AgAu2Sn (11-20) surface (space group P-6m2), 6.2 Å film
functional: DFT (LDA)
work function: 4.8 eV

ordered Ga0.2Al0.8N (100) surface (space group C2/m), 16.8 Å film
functional: DFT (LDA)
work function: 5.3 eV

pyrite-type Bi2Pt (001) surface, 6.7 Å film
functional: DFT (PBEsol)
work function: 4.2 eV

zinc-blende CTa (110) surface, 10.2 Å film
functional: r2SCAN+rVV10
work function: 4.1 eV
measured: CTa (Fm-3m): work function = 3.8 eV

HfSe2, P substituting for Se in a sheet, 5.56% P
functional: DFT (PBE)
work function: 5.4 eV

ordered W0.5Mo0.5Si2 (100) surface (space group C2/m), 11.7 Å film
functional: DFT (PBEsol)
work function: 4.5 eV

C49-Si2Ti (001) surface, 7.2 Å film
functional: DFT (LDA)
work function: 4.7 eV
measured: Si2Ti (Fddd): work function = 4.53 eV (photoemission in ultrahigh vacuum)

NbRu3Ta2 (110) surface (space group P4/mmm), 8.7 Å film
functional: PW91
work function: 4.3 eV

Pt, film, in (111) orientation,, about 14 Å thick, with Au for the outermost Pt
functional: WC
work function: 5.4 eV

PtZnZr4, film, in (100) orientation,, about 11 Å thick ({001} on the underlying tetragonal axes), with Hf for the outermost Zr
functional: DFT (PBEsol)
work function: 4.0 eV

PtSn4 (001) surface (space group Ccce), 9.6 Å film
functional: DFT (LDA)
work function: 4.6 eV
measured: PtSn4 (orthorhombic PtSn4, Ccce): work function = 4.7 eV (film, (010) face, photoemission secondary electron cut-off)

COTi2 (11-20) surface (space group R-3m), 6.0 Å film
functional: RPBE
work function: 2.9 eV

MoN2Ti (10-10) surface (space group P-3m1), 9.8 Å film
functional: DFT (LDA)
work function: 4.5 eV

TaSn2SSe5, sheet
functional: DFT (PBE)
work function: 5.6 eV

NOScV (11-20) surface (space group R3m), 7.5 Å film
functional: DFT (PBE)
remark: doubtful
work function: 2.4 eV

GeSiZr (001) surface (space group C2/c), 11.3 Å film
functional: DFT (PBEsol)
work function: 3.6 eV

tetragonal As2BaNi2 (100) surface, 6.2 Å film
functional: DFT (PBEsol)
work function: 3.1 eV

hexagonal CrSi2 (0001) surface, 6.4 Å film
functional: DFT (r2SCAN)
remark: doubtful
work function: 4.2 eV
measured: CrSi2 (C40, P6222): work function = 3.9 eV

atokite (Pd3Sn), (111) face, 4.7 Å film
functional: hybrid DFT (HSE06)
work function: 5.4 eV

tetragonal Si2W (101) surface, 11.9 Å film
functional: DFT (PBE)
work function: 5.2 eV
measured: Si2W (I4/mmm): work function = 4.7 eV (300 K)

TiSeTe (space group P3m1), sheet, 1 layer
functional: PBE+rVV10L
remark: doubtful
work function: 4.8 eV

AlBrN2Sn (100) surface (space group I-4m2), 7.4 Å film
functional: DFT (r2SCAN)
work function: 5.3 eV

InTeI, Sb substituting for Te in a sheet, 25% Sb
functional: PW91
remark: doubtful
work function: 5.6 eV

PbSi2Ge3 (space group Imm2), (010) surface, 12.2 Å film
functional: DFT (r2SCAN)
work function: 4.8 eV

CuO (101) surface (space group P4_2/mmc), 12.8 Å film
functional: DFT (PBE)
work function: 5.4 eV
measured: CuO (tenorite, C2/c): work function = 5.3 eV

GeNiPtSi (010) surface (space group P2_1/m), 7.2 Å film
functional: DFT (PBE)
work function: 4.7 eV

AlPt (101) surface (space group P4/mmm), 12.8 Å film
functional: DFT (PBEsol)
work function: 5.0 eV

MnP-type NiSi (001) surface (space group Pnma), 11.2 Å film
functional: DFT (PBE)
work function: 4.4 eV
measured: NiSi (Pnma): work function = 4.82 eV

WP2 (space group C2/m), (100) surface, 3.7 Å film
functional: DFT (PBEsol)
work function: 4.7 eV

CNTiZr (110) surface (space group P4/mmm), 11.2 Å film
functional: DFT (r2SCAN)
work function: 3.0 eV

As3Hg2I (001) surface (space group C2/c), 16.6 Å film
functional: DFT (PBEsol)
work function: 4.4 eV

CoFe3NiPd (010) surface (space group Cm), 5.4 Å film
functional: DFT (r2SCAN)
work function: 4.6 eV